First-principles data

Within DFT-LDA, Mo₉PtNiCu [No. 99] (+2.4% biaxial strain in the (001) plane) is found to have a density of states within about 0.4 eV of the Fermi level of 0.811 states/eV per atom. alpha-cesium chloride (+1.5% biaxial strain in the (001) plane, other dimensions held) was studied in DFT (PBE) (remark: without LO-TO splitting), where its top optical phonon equals 66 cm-1. In experiments on CsCl (Pm-3m), the highest zone-centre phonon is 101 cm⁻¹ (film, far-infrared transmission). tetragonal hafnium oxide (+2% uniaxial strain along [001], other dimensions held) was studied in DFT (PBEsol) (remark: without LO-TO splitting), where its top optical phonon equals 664 cm-1. As measured, unstrained HfO2 (monoclinic, P21/c) has a highest zone-centre phonon of 774 cm⁻¹ (highest Raman-active mode, Raman spectroscopy). Ga₅AlAs₆ [No. 157] was studied in SCAN, where its calculated smallest direct gap equals 0.861 eV. Within PET-OMat-S (machine-learned potential), FeB-type MnB [Pnma] (-1% uniaxial strain along [100]) is found to have a volume of 8 Å³/atom. As measured, unstrained MnB (Pnma) has a volume of 8.58 Å³/atom (diffraction). CdMn₃Ru₄O₁₂ [No. 204] was studied in PBE+U, where its energy of formation equals -1.5 eV/atom. Within DFT (PBE), iridium disulfide (IrS₂) [No. 136] is found to have a resistivity times mean free path, ρλ (along c) of 9.915 10⁻¹⁶ Ω m². tungsten trisulfide (WS₃) [No. 221] (+4.5% biaxial strain in the (001) plane) was studied in DFT-LDA (remark: doubtful), where its energy relative to the unstrained cell equals 68.14 meV/atom. cobalt digermanide (CoGe₂) [No. 64] was studied in DFT (PBEsol), where its volume equals 14 Å³/atom. MoCrC2 [P63/mmc] (+1% biaxial strain in the (0001) plane) was studied in DFT (PBE), where its calculated band gap equals 0.0 eV. Within CHGNet 0.3.0 (machine-learned potential), zinc-blende ZnS [No. 216] (-0.5% biaxial strain in the (111) plane) is found to have a volume of 20 Å³/atom. Measurements on unstrained ZnS (F-43m) find a volume of 19.09 Å³/atom (diffraction). Within r2SCAN+D3(BJ), Mo₄SSe₇ [No. 6] is found to have a lattice constant a of 5.687 Å, a lattice constant b of 3.284 Å, a lattice constant c of 12.95 Å, a density of 6.651 g/cm³, a mean distance to the nearest neighbour of 2.493 Å and a β of the conventional cell of 90.02 °. Cs₃Mn₂VO₈ [No. 164] was studied in PBE+U, where its lattice constant a equals 5.811 Å and its lattice constant c equals 8.529 Å. Within r2SCAN meta-GGA, FeGa [No. 221] is found to have a calculated band gap of 0.0 eV. Within HSE06@PBE, NaAgS [No. 62] (at 8 GPa) is found to have a calculated band gap of 1.3 eV. Hf₂Ti₂AlN₃ [No. 164] (-0.75% biaxial strain in the (0001) plane) was studied in DFT (PBE), where its calculated band gap equals 0.0 eV. TaNb5P6 [R32] (at 3 GPa) was studied in PET-OMat-S (machine-learned potential), where its volume equals 16 Å³/atom. Mg₃Mn₄O₇ [No. 71] (-2.4% biaxial strain in the (100) plane) was studied in rigid-ion Morse (force field), where its energy relative to the unstrained cell equals 11.05 meV/atom and its mean in-plane stress, positive in tension equals -7.345 GPa. Nb₅MoN₆ [No. 187] was studied in DFT (PBEsol), where its density of states within about 0.4 eV of the Fermi level equals 0.196 states/eV per atom. Within DFT (PBEsol), Hf3TiO8 [P-4m2] is found to have an energy of formation of -3.5 eV/atom. spinel zinc gallate [No. 227] was studied in SevenNet-l3i5 (machine-learned potential), where its energy of formation equals -1.8 eV/atom. Co₂PdNi₄ [No. 166] (-1.2% biaxial strain in the (0001) plane) was studied in EAM (force field), where its volume equals 11 Å³/atom. Within MS2, Ir₃MnN [No. 221] (remark: not the ground state) is found to have a density of states within about 0.2 eV of the Fermi level of 0.825 states/eV per atom, a spin polarisation near the Fermi level of -5.42 % and a largest spin moment on one atom of 4.156 μB. B1 cesium bromide (at 3 GPa) was studied in SCAN, where its calculated band gap equals 5.2 eV. In experiments on CsBr (CsCl type, Pm-3m) at ambient pressure, the band gap is 7.3 eV (mostly low-temperature values). Within revTPSS, ZrTiN2 [R-3m] is found to have a density of states within about 0.2 eV of the Fermi level of 0.381 states/eV per atom and a mean Fermi velocity of 6.998 10⁵ m/s. Within r2SCAN meta-GGA, Ca4GeN4 [P21/c] (+1.5% biaxial strain in the (010) plane) (remark: doubtful) is found to have a hole mass (harmonic mean over directions) of 1.153 m_e. Mn₄CP₂ [No. 189] was studied in DFT (PBE), where its volume equals 11 Å³/atom. Within DFT (PBEsol), orthorhombic yttrium chromite (+2.4% shear strain between [100] and [001]) (remark: not the ground state) is found to have a net moment of 0.6 μB/atom. Sc₄In₃N₇ [No. 160] was studied in PET-OMAD-S (machine-learned potential), where its bulk modulus equals 189 GPa. AlB₃N₃P [No. 25] was studied in r2SCAN+D3(BJ), where its energy of formation equals -0.6 eV/atom. Within DFT (PBE), CaTiAsBr [No. 25] (on the lattice of CaTiAsI) is found to have a net moment of 0.5 μB/atom. Within DFT (PBEsol), HgZnS₂ [No. 156] (remark: doubtful: the gap is so narrow that the bands may be inverted) is found to have a hole mass (harmonic mean over directions) of 0.147 m_e.